Calculated properties

Calculations on triclinic Re₂SeS₃ [P-1] (temperature: 300) with HSE06+D3 yield a lattice thermal conductivity in its best direction at 300 K by the Boltzmann equation in HSE06 of 63.51 W/(m K), a mean lattice thermal conductivity with one isotope of each element at 300 K by the Boltzmann equation in HSE06 of 39.24 W/(m K), a share of the heat-carrying phonons' scattering that is by four-phonon collisions at 300 K by the Boltzmann equation in HSE06 of 1.4 %, a free path beyond which half of the heat is carried at 300 K by the Boltzmann equation in HSE06 of 192.5 nm, a lattice thermal conductivity along a at 300 K by the Boltzmann equation in HSE06 of 62.51 W/(m K) and a lattice thermal conductivity along b at 300 K by the Boltzmann equation in HSE06 of 49.63 W/(m K).
Calculations on ErWB4 [Pbam] (temperature: 300) with HSE06 hybrid DFT yield a lattice thermal conductivity in its best direction at 300 K by the Boltzmann equation in HSE06 of 46.31 W/(m K), a mean lattice thermal conductivity with one isotope of each element at 300 K by the Boltzmann equation in HSE06 of 44.53 W/(m K), a share of the heat-carrying phonons' scattering that is by four-phonon collisions at 300 K by the Boltzmann equation in HSE06 of 2.3 %, a free path beyond which half of the heat is carried at 300 K by the Boltzmann equation in HSE06 of 271.6 nm, a lattice thermal conductivity along a at 300 K by the Boltzmann equation in HSE06 of 40.09 W/(m K) and a lattice thermal conductivity along b at 300 K by the Boltzmann equation in HSE06 of 34.62 W/(m K).
Calculations on hexagonal tungsten sulfoselenide [P-6m2] (temperature: 300) with HSE06+D3 yield a lattice thermal conductivity in its best direction at 300 K by the Boltzmann equation in HSE06 of 115.47 W/(m K), a mean lattice thermal conductivity with one isotope of each element at 300 K by the Boltzmann equation in HSE06 of 94.76 W/(m K), a share of the heat-carrying phonons' scattering that is by four-phonon collisions at 300 K by the Boltzmann equation in HSE06 of 2.9 %, a free path beyond which half of the heat is carried at 300 K by the Boltzmann equation in HSE06 of 275.2 nm, a lattice thermal conductivity along a at 300 K by the Boltzmann equation in HSE06 of 115.47 W/(m K) and a lattice thermal conductivity along b at 300 K by the Boltzmann equation in HSE06 of 115.47 W/(m K).
Calculations on trigonal AlGeAs [P3m1] (temperature: 300) with HSE06 hybrid DFT yield a lattice thermal conductivity in its best direction at 300 K by the Boltzmann equation in HSE06 of 55.26 W/(m K), a mean lattice thermal conductivity with one isotope of each element at 300 K by the Boltzmann equation in HSE06 of 52.44 W/(m K), a share of the heat-carrying phonons' scattering that is by four-phonon collisions in HSE06 at 300 K of 9 %, a free path beyond which half of the heat is carried at 300 K by the Boltzmann equation in HSE06 of 337.0 nm, a lattice thermal conductivity along a at 300 K by the Boltzmann equation in HSE06 of 55.26 W/(m K) and a lattice thermal conductivity along b at 300 K by the Boltzmann equation in HSE06 of 55.26 W/(m K).
With HSE06 hybrid DFT, we obtain for orthorhombic TlVTeO₆ [Ima2] (temperature: 300) a lattice thermal conductivity in its best direction at 300 K by the Boltzmann equation in HSE06 of 2.43 W/(m K), a mean lattice thermal conductivity with one isotope of each element at 300 K by the Boltzmann equation in HSE06 of 1.74 W/(m K), a share of the heat-carrying phonons' scattering that is by four-phonon collisions at 300 K by the Boltzmann equation in HSE06 of 12.2 %, a free path beyond which half of the heat is carried at 300 K by the Boltzmann equation in HSE06 of 2.3 nm, a lattice thermal conductivity along a at 300 K by the Boltzmann equation in HSE06 of 2.43 W/(m K) and a lattice thermal conductivity along b at 300 K by the Boltzmann equation in HSE06 of 1.62 W/(m K).
Calculations on orthorhombic silicon diphosphide [Pnma] (temperature: 300) with HSE06 hybrid DFT yield a lattice thermal conductivity in its best direction at 300 K by the Boltzmann equation in HSE06 of 75.45 W/(m K), a mean lattice thermal conductivity with one isotope of each element at 300 K by the Boltzmann equation in HSE06 of 40.25 W/(m K), a share of the heat-carrying phonons' scattering that is by four-phonon collisions at 300 K by the Boltzmann equation in HSE06 of 6.0 %, a free path beyond which half of the heat is carried at 300 K by the Boltzmann equation in HSE06 of 156.2 nm, a lattice thermal conductivity along a at 300 K by the Boltzmann equation in HSE06 of 21.66 W/(m K) and a lattice thermal conductivity along b at 300 K by the Boltzmann equation in HSE06 of 75.45 W/(m K).
With HSE06 hybrid DFT, we obtain for cubic BeCo₂S₄ [Fd-3m] (temperature: 300) a lattice thermal conductivity in its best direction at 300 K by the Boltzmann equation in HSE06 of 53.32 W/(m K), a mean lattice thermal conductivity with one isotope of each element at 300 K by the Boltzmann equation in HSE06 of 54.74 W/(m K), a share of the heat-carrying phonons' scattering that is by four-phonon collisions at 300 K by the Boltzmann equation in HSE06 of 3.4 %, a free path beyond which half of the heat is carried at 300 K by the Boltzmann equation in HSE06 of 190.7 nm, a lattice thermal conductivity along a at 300 K by the Boltzmann equation in HSE06 of 53.32 W/(m K) and a lattice thermal conductivity along b at 300 K by the Boltzmann equation in HSE06 of 53.32 W/(m K).
Calculations on triclinic Pb₅Ti₅O₁₄ [P1] with HSE06 hybrid DFT yield a lattice thermal conductivity in its best direction at 300 K by the Boltzmann equation in HSE06 of 2.19 W/(m K).
With HSE06 hybrid DFT, we obtain for trigonal Mg₂Mn(CN₂)₃ [P-3m1] (temperature: 300) (remark: without scattering by spins) a lattice thermal conductivity in its best direction at 300 K by the Boltzmann equation in HSE06 of 11.09 W/(m K), a mean lattice thermal conductivity with one isotope of each element at 300 K by the Boltzmann equation in HSE06 of 10.46 W/(m K), a lattice thermal conductivity along a at 300 K by the Boltzmann equation in HSE06 of 11.09 W/(m K), a lattice thermal conductivity along b at 300 K by the Boltzmann equation in HSE06 of 11.09 W/(m K) and a lattice thermal conductivity along c at 300 K by the Boltzmann equation in HSE06 of 8.93 W/(m K).
Calculations on MgGeN2 [Pmc21] (temperature: 300) with HSE06 hybrid DFT yield a lattice thermal conductivity in its best direction at 300 K by the Boltzmann equation in HSE06 of 112.17 W/(m K), a mean lattice thermal conductivity with one isotope of each element at 300 K by the Boltzmann equation in HSE06 of 95.57 W/(m K), a share of the heat-carrying phonons' scattering that is by four-phonon collisions at 300 K by the Boltzmann equation in HSE06 of 2.0 %, a free path beyond which half of the heat is carried at 300 K by the Boltzmann equation in HSE06 of 270.8 nm, a lattice thermal conductivity along a at 300 K by the Boltzmann equation in HSE06 of 112.17 W/(m K) and a lattice thermal conductivity along b at 300 K by the Boltzmann equation in HSE06 of 60.31 W/(m K).
With HSE06 hybrid DFT, we obtain for orthorhombic BiMnGaO₅ [Pbam] (temperature: 300) (remark: without scattering by spins) a lattice thermal conductivity in its best direction at 300 K by the Boltzmann equation in HSE06 of 3.70 W/(m K), a mean lattice thermal conductivity with one isotope of each element at 300 K by the Boltzmann equation in HSE06 of 3.42 W/(m K), a lattice thermal conductivity along a at 300 K by the Boltzmann equation in HSE06 of 3.33 W/(m K), a lattice thermal conductivity along b at 300 K by the Boltzmann equation in HSE06 of 3.18 W/(m K) and a lattice thermal conductivity along c at 300 K by the Boltzmann equation in HSE06 of 3.70 W/(m K).
With HSE06 hybrid DFT, we obtain for orthorhombic Ga₄Al₃Ge₁₄P₇ [Pmm2] (temperature: 300) a lattice thermal conductivity in its best direction at 300 K by the Boltzmann equation in HSE06 of 33.63 W/(m K), a mean lattice thermal conductivity with one isotope of each element at 300 K by the Boltzmann equation in HSE06 of 27.98 W/(m K), a share of the heat-carrying phonons' scattering that is by four-phonon collisions at 300 K by the Boltzmann equation in HSE06 of 6.0 %, a free path beyond which half of the heat is carried at 300 K by the Boltzmann equation in HSE06 of 447.0 nm, a lattice thermal conductivity along a at 300 K by the Boltzmann equation in HSE06 of 33.63 W/(m K) and a lattice thermal conductivity along b at 300 K by the Boltzmann equation in HSE06 of 19.98 W/(m K).
With HSE06 hybrid DFT, we obtain for monoclinic Ga₂Al₂SnO₈ [C2/m] (temperature: 300) a lattice thermal conductivity in its best direction at 300 K by the Boltzmann equation in HSE06 of 27.18 W/(m K), a mean lattice thermal conductivity with one isotope of each element at 300 K by the Boltzmann equation in HSE06 of 18.60 W/(m K), a share of the heat-carrying phonons' scattering that is by four-phonon collisions at 300 K by the Boltzmann equation in HSE06 of 4.0 %, a free path beyond which half of the heat is carried at 300 K by the Boltzmann equation in HSE06 of 61.2 nm, a lattice thermal conductivity along a at 300 K by the Boltzmann equation in HSE06 of 12.09 W/(m K) and a lattice thermal conductivity along b at 300 K by the Boltzmann equation in HSE06 of 27.18 W/(m K).
With HSE06 hybrid DFT, we obtain for PON [I212121] (temperature: 300) a lattice thermal conductivity in its best direction at 300 K by the Boltzmann equation in HSE06 of 58.56 W/(m K), a mean lattice thermal conductivity with one isotope of each element at 300 K by the Boltzmann equation in HSE06 of 52.85 W/(m K), a share of the heat-carrying phonons' scattering that is by four-phonon collisions at 300 K by the Boltzmann equation in HSE06 of 10.0 %, a free path beyond which half of the heat is carried at 300 K by the Boltzmann equation in HSE06 of 52.6 nm, a lattice thermal conductivity along a at 300 K by the Boltzmann equation in HSE06 of 52.99 W/(m K) and a lattice thermal conductivity along b at 300 K by the Boltzmann equation in HSE06 of 58.56 W/(m K).
With HSE06 hybrid DFT, we obtain for monoclinic GeSi₂N₄ [P2₁/m] (temperature: 300) a lattice thermal conductivity in its best direction at 300 K by the Boltzmann equation in HSE06 of 170.54 W/(m K), a mean lattice thermal conductivity with one isotope of each element at 300 K by the Boltzmann equation in HSE06 of 115.27 W/(m K), a share of the heat-carrying phonons' scattering that is by four-phonon collisions at 300 K by the Boltzmann equation in HSE06 of 2.0 %, a free path beyond which half of the heat is carried at 300 K by the Boltzmann equation in HSE06 of 240.1 nm, a lattice thermal conductivity along a at 300 K by the Boltzmann equation in HSE06 of 67.31 W/(m K) and a lattice thermal conductivity along b at 300 K by the Boltzmann equation in HSE06 of 170.54 W/(m K).
Calculations on K2Ba3Ta2W2O15 [P-3m1] (temperature: 300) with HSE06 hybrid DFT yield a lattice thermal conductivity in its best direction at 300 K by the Boltzmann equation in HSE06 of 2.53 W/(m K), a mean lattice thermal conductivity with one isotope of each element at 300 K by the Boltzmann equation in HSE06 of 1.93 W/(m K), a share of the heat-carrying phonons' scattering that is by four-phonon collisions at 300 K by the Boltzmann equation in HSE06 of 11.5 %, a free path beyond which half of the heat is carried at 300 K by the Boltzmann equation in HSE06 of 5.6 nm, a lattice thermal conductivity along a at 300 K by the Boltzmann equation in HSE06 of 2.53 W/(m K) and a lattice thermal conductivity along b at 300 K by the Boltzmann equation in HSE06 of 2.53 W/(m K).
With HSE06 hybrid DFT, we obtain for tetragonal InGa₄N₅ [I-4] (temperature: 300) a lattice thermal conductivity in its best direction at 300 K by the Boltzmann equation in HSE06 of 84.52 W/(m K), a mean lattice thermal conductivity with one isotope of each element at 300 K by the Boltzmann equation in HSE06 of 93.60 W/(m K), a share of the heat-carrying phonons' scattering that is by four-phonon collisions at 300 K by the Boltzmann equation in HSE06 of 3.7 %, a free path beyond which half of the heat is carried at 300 K by the Boltzmann equation in HSE06 of 321.6 nm, a lattice thermal conductivity along a at 300 K by the Boltzmann equation in HSE06 of 84.52 W/(m K) and a lattice thermal conductivity along b at 300 K by the Boltzmann equation in HSE06 of 84.52 W/(m K). In the lab, InGa4N5 (alloy, P63mc) shows a thermal conductivity of 4.7 W/(m K) (film, doped, 125 nm, along c, 295 K, time-domain thermoreflectance).
With HSE06 hybrid DFT, we obtain for monoclinic HfSnO₄ [P2/c] (temperature: 300, grain: 20) a lattice thermal conductivity in its best direction at 300 K by the Boltzmann equation in HSE06 of 18.76 W/(m K), a mean lattice thermal conductivity with one isotope of each element at 300 K by the Boltzmann equation in HSE06 of 16.58 W/(m K), a share of the heat-carrying phonons' scattering that is by four-phonon collisions at 300 K by the Boltzmann equation in HSE06 of 2.6 %, a free path beyond which half of the heat is carried at 300 K by the Boltzmann equation in HSE06 of 82.1 nm, a lattice thermal conductivity along a at 300 K by the Boltzmann equation in HSE06 of 17.24 W/(m K) and a lattice thermal conductivity along b at 300 K by the Boltzmann equation in HSE06 of 13.37 W/(m K).
Calculations on zinc-blende aluminum nitride (temperature: 300, grain: 20) with HSE06 hybrid DFT yield a lattice thermal conductivity in its best direction at 300 K by the Boltzmann equation in HSE06 of 313.63 W/(m K), a mean lattice thermal conductivity with one isotope of each element at 300 K by the Boltzmann equation in HSE06 of 313.95 W/(m K), a share of the heat-carrying phonons' scattering that is by four-phonon collisions at 300 K by the Boltzmann equation in HSE06 of 2.0 %, a free path beyond which half of the heat is carried at 300 K by the Boltzmann equation in HSE06 of 168.3 nm, a lattice thermal conductivity along a at 300 K by the Boltzmann equation in HSE06 of 313.63 W/(m K) and a lattice thermal conductivity along b at 300 K by the Boltzmann equation in HSE06 of 313.63 W/(m K). Experiment gives AlN (hexagonal, P63mc) a thermal conductivity of 285 W/(m K).
With HSE06 hybrid DFT, we obtain for monoclinic LiLu₂AgMg₈S₁₂ [C2] (temperature: 300) a lattice thermal conductivity in its best direction at 300 K by the Boltzmann equation in HSE06 of 1.40 W/(m K), a mean lattice thermal conductivity with one isotope of each element at 300 K by the Boltzmann equation in HSE06 of 1.33 W/(m K), a share of the heat-carrying phonons' scattering that is by four-phonon collisions at 300 K by the Boltzmann equation in HSE06 of 15.0 %, a free path beyond which half of the heat is carried at 300 K by the Boltzmann equation in HSE06 of 17.1 nm, a lattice thermal conductivity along a at 300 K by the Boltzmann equation in HSE06 of 1.40 W/(m K) and a lattice thermal conductivity along b at 300 K by the Boltzmann equation in HSE06 of 1.23 W/(m K).
With HSE06 hybrid DFT, we obtain for monoclinic ThRu₄As₁₀P₂ [C2/m] (temperature: 300) (remark: k-mesh untested) a lattice thermal conductivity in its best direction at 300 K by the Boltzmann equation in HSE06 of 5.48 W/(m K), a mean lattice thermal conductivity with one isotope of each element at 300 K by the Boltzmann equation in HSE06 of 5.38 W/(m K), a lattice thermal conductivity along a at 300 K by the Boltzmann equation in HSE06 of 5.11 W/(m K), a lattice thermal conductivity along b at 300 K by the Boltzmann equation in HSE06 of 5.25 W/(m K) and a lattice thermal conductivity along c at 300 K by the Boltzmann equation in HSE06 of 5.46 W/(m K).
Calculations on tetragonal LiPN₂ [I-42d] (temperature: 300) with HSE06 hybrid DFT yield a lattice thermal conductivity in its best direction at 300 K by the Boltzmann equation in HSE06 of 46.11 W/(m K), a mean lattice thermal conductivity with one isotope of each element at 300 K by the Boltzmann equation in HSE06 of 45.52 W/(m K), a share of the heat-carrying phonons' scattering that is by four-phonon collisions at 300 K by the Boltzmann equation in HSE06 of 4.3 %, a free path beyond which half of the heat is carried at 300 K by the Boltzmann equation in HSE06 of 66.9 nm, a lattice thermal conductivity along a at 300 K by the Boltzmann equation in HSE06 of 42.34 W/(m K) and a lattice thermal conductivity along b at 300 K by the Boltzmann equation in HSE06 of 42.34 W/(m K).
Calculations on triclinic Sm₂B₄O₉ [P-1] with HSE06 hybrid DFT yield a lattice thermal conductivity in its best direction at 300 K by the Boltzmann equation in HSE06 of 5.36 W/(m K).
Calculations on orthorhombic YTa₂NbO₆ [Cmcm] (temperature: 300) with HSE06 hybrid DFT yield a lattice thermal conductivity in its best direction at 300 K by the Boltzmann equation in HSE06 of 29.51 W/(m K), a mean lattice thermal conductivity with one isotope of each element at 300 K by the Boltzmann equation in HSE06 of 22.81 W/(m K), a share of the heat-carrying phonons' scattering that is by four-phonon collisions at 300 K by the Boltzmann equation in HSE06 of 3.5 %, a free path beyond which half of the heat is carried at 300 K by the Boltzmann equation in HSE06 of 77.3 nm, a lattice thermal conductivity along a at 300 K by the Boltzmann equation in HSE06 of 29.28 W/(m K) and a lattice thermal conductivity along b at 300 K by the Boltzmann equation in HSE06 of 29.51 W/(m K).